Simulation summary

A free-standing 2D crystal of PbCl₂ (lead dichloride) was studied in r2SCAN, where its calculated E_g (direct) equals 4.122 eV.
Within HSEsol, TiGeO₄ (space group Cmmm) (+0.5% biaxial strain in the (010) plane) is found to have a calculated E_g (direct) of 2.764 eV.
Mg₆Cd₂S₅Se₃ (space group P3m1) (-1.5% biaxial strain in the (0001) plane) was studied in PBE+D3(BJ), where its calculated E_g (direct) equals 1.362 eV.
Within PBE0@PBE, HfSr₂GeO₆ (space group Fm3̄m) is found to have a calculated E_g (direct) of 6.679 eV.
Within r2SCAN, Mg₇HgS₆Se₂ (space group Cm) is found to have a calculated E_g (direct) of 2.273 eV.
In experiments on unstrained ZnCd2Se3 (alloy, P63mc), the band gap is 1.99 eV (295 K, photoluminescence). ZnCd₂Se₃ (space group I4̄m2) (+1% biaxial strain in the (001) plane) was studied in PBE, where its calculated E_g (direct) equals 0.609 eV.
Within PBE0@PBE, GeSi₃ (space group P3m1) is found to have a calculated E_g (direct) of 1.780 eV.
Experimentally, BN (hexagonal (h-BN), P63/mmc) has a smallest direct gap of 6.45 eV (film, doped, 300 K, photocurrent excitation spectroscopy). rock-salt boron nitride was studied in WC, where its calculated E_g (direct) equals 5.843 eV.
Within HSE06, Ti₃HfO₈ (space group C222) (-3% biaxial strain in the (001) plane) is found to have a calculated E_g (direct) of 3.627 eV.
Within PBE, NaKH₄N₂ (space group Pm) is found to have a calculated E_g (direct) of 1.814 eV.
Within GW (G0W0@PBEsol), thortveitite-type indium disilicate (at 12 GPa) is found to have a calculated E_g (direct) of 5.554 eV.
In the lab, WO3 (P21/c) shows a smallest direct gap of 3.5 eV (direct optical gap, photoelectrochemical). monoclinic tungstic oxide (space group P2₁/c) was studied in TPSS, where its calculated E_g (direct) equals 1.714 eV.